- antifluorite Li$_2$O, -1.5% biaxial strain in the (110) plane: rigid-ion Morse (force field) V/N 8 Å³ per atom; vs observed: unstrained Li2O (Fm-3m): volume = 8.23 Å³/atom (diffraction)
- CdS in P6$_3$mc, hexagonal: PET-OMAD-S (machine-learned potential) V/N 25 Å³ per atom; vs observed: CdS (F-43m): volume = 24.81 Å³/atom (diffraction)
- CdLiRbS$_2$ in P3m1, trigonal: r²SCAN V/N 25 Å³ per atom
- Ta$_2$Cr$_2$C$_3$ in C2/m, monoclinic, +1% biaxial strain in the (010) plane: r²SCAN V/N 11 Å³ per atom
- Ir$_2$CoTa in I$\bar{4}$m2, tetragonal: HSE (remark: without LO-TO splitting) highest phonon wavenumber at q = 0 (without LO–TO splitting) 204 cm-1
- KCsTe in F$\bar{4}$3m, cubic: r²SCAN calculated min. direct gap 2.550 eV
- SnPd$_2$Rh in P4/mmm, tetragonal, on the lattice of RhNi2Sn: r²SCAN mean distance to the closest neighbouring atom 2.662 Å, avg. NN distance at the Pd site (12 neighbors) 2.678 Å
- Hf$_4$C$_2$AsSe in P$\bar{6}$m2, hexagonal: GGA-PBEsol V/N 15 Å³ per atom
- ordered Al$_{0.5}$In$_{0.5}$Sc in Cmcm, orthorhombic: HSE V/N 21 Å³ per atom
- ordered In$_{0.6}$Al$_{0.4}$As$_{0.2}$Sb$_{0.8}$ in R3m, rhombohedral, at 3 GPa: HSE calculated min. direct gap 0.499 eV
- delafossite CuLaO$_2$, +1.2% biaxial strain in the (0001) plane: r²SCAN frequency of the lowest Γ-point optical mode (negative values denote imaginary frequencies) 112.9 cm-1
- MoP in Cmcm, orthorhombic: GGA-PBEsol formation energy from the elements -0.5 eV atom⁻¹
- MoV$_2$Si in Ama2, orthorhombic: optB88-vdW formation energy from the elements -0.4 eV atom⁻¹
- AuHf$_5$ in Cmmm, orthorhombic: HSE density of states within about 0.2 eV of the Fermi energy 0.778 states/eV per atom
- SiO$_2$ in Ibam, orthorhombic, -3.6% biaxial strain in the (010) plane: r2SCAN+D4 calculated min. direct gap 6.666 eV; vs observed: unstrained SiO2 (P42/mnm): optical gap = 8.75 eV (single crystal, 290 K, optical absorption threshold)
- 27R-SiC, +1.5% uniaxial strain along [1-100]: HSE calculated band-gap energy 2.8 eV; vs observed: unstrained SiC (4H, P63mc): band gap = 3.27 eV (indirect, exciton gap)
- Al$_4$Co$_3$Ir in P4/mmm, tetragonal: SCAN density of states within about 0.2 eV of the Fermi energy 0.443 states/eV per atom
- GaNb$_2$Ti in P4/mmm, tetragonal: HSE calculated band-gap energy 0.0 eV
- ordered Cu$_2$SnSTe$_{0.5}$Se$_{1.5}$ in P1, triclinic: HSE V/N 23 Å³ per atom
- TaHf$_3$CN$_3$ in Immm, orthorhombic: HSE density of states within about 0.2 eV of the Fermi energy 0.238 states/eV per atom
- CdZr$_2$N in Cmcm, orthorhombic: HSE (remark: without LO-TO splitting) highest phonon wavenumber at q = 0 (without LO–TO splitting) 536 cm-1
- PbCoRuO$_6$ in P312, trigonal, at 2 GPa: GGA-PBEsol density of states within about 0.2 eV of the Fermi energy 0.419 states/eV per atom, spin polarization around the Fermi energy 37.82 %, largest single-site spin moment (m$_{max}$) 0.543 μ_B
- PoGa$_2$S$_4$ in I4/m, tetragonal: DFT-LDA formation energy from the elements -0.6 eV atom⁻¹
- CoFe$_2$ in P$\bar{3}$m1, trigonal, +1.5% biaxial strain in the (0001) plane: r²SCAN frequency of the lowest Γ-point optical mode (negative values denote imaginary frequencies) 204.9 cm-1
- ordered Ba$_{0.5}$Sr$_{0.5}$InN in Imma, orthorhombic: WC V/N 22 Å³ per atom
- MgZn3STe3 in Pm: r²SCAN electron band mass 0.17 m0
- Mo$_3$TaTi in Fmm2, orthorhombic: MACE-MPA-0 (machine-learned potential) V/N 16 Å³ per atom
- LuFrTe$_2$ in P6$_3$/mmc, hexagonal: GGA-PBEsol formation energy from the elements -1.3 eV atom⁻¹
- CuSr$_2$O$_2$Cl in R$\bar{3}$m, rhombohedral: TASK calculated min. direct gap 3.489 eV
- TaTiB$_2$ in Amm2, orthorhombic: rev-vdW-DF2 V/N 11 Å³ per atom
- In$_3$NaP$_2$Te$_2$ in P$\bar{4}$m2, tetragonal, -2% biaxial strain in the (001) plane: HSE (remark: without LO-TO splitting) highest phonon wavenumber at q = 0 (without LO–TO splitting) 326 cm-1
- ordered CdMnSe$_{0.5}$Te$_{1.5}$ in P3m1, trigonal, on the lattice of Cd2Zn2SeTe3: DFT-LDA magnetization M 1.2 μ_B/atom